DFT results

Compound  Space group  Method  Result  experiment
SnSi₅Ge₆  C2  r²SCAN  longitudinal acoustic velocity (polycrystalline average) 6.016 km/s; vt (polycrystal) 3.672 km/s; Debye temperature (elastic) 428.4 K  -
orthorhombic BaPbO₃  -  PBE  cell volume per atom 16 Å³ per atom  volume = 15.44 Å³/atom (diffraction)